Calculated properties

[MS-PBEl] B19 TiAu in Pmma, +1% biaxial strain in the (001) plane: V/N = 16.9 Å3/atom; vs expt.: unstrained TiAu (Pm-3m): volume = 17.23 Å³/atom (diffraction)
[HISS] HgCd4Se2Te3 in R3m: V/N = 32.2 Å3/atom